Within r2SCAN, Cu₂Al₂TeSe₃ (space group C2) is found to have a volume per atom of 23.0 A^3/atom.

orthorhombic perovskite SmScO₃ was studied in r2SCAN, where its volume per atom equals 12.7 A^3/atom. Experiment gives it a volume of 12.70 Å³/atom (diffraction).